Sn4PbSe5 (I4/mmm), -0.8% biaxial strain parallel to (001)
functional: PET-MAD-S 1.6 (machine-learned potential)
energy difference ΔE with respect to the unstrained lattice: 1.466 meV per atom
average in-plane stress (σ_xx + σ_yy)/2 (tensile > 0): -1.079 GPa

Zn2SeTe (Pmc21), Pm ordering, 67% unlike pairs
functional: PET-OMat-S (machine-learned potential)
volume per atom: 26.5 A^3/atom

CdS (P63/mmc)
functional: GGA-PBEsol
volume per atom: 20.1 A^3/atom
observed: CdS (F-43m): volume = 24.81 Å³/atom (diffraction)

Au2O3 (Fdd2), +2.4% axial strain in the [001] direction
functional: CHGNet 0.3.0 (machine-learned potential)
volume per atom: 14.4 A^3/atom
observed: unstrained Au2O3 (Fdd2): volume = 12.95 Å³/atom (diffraction)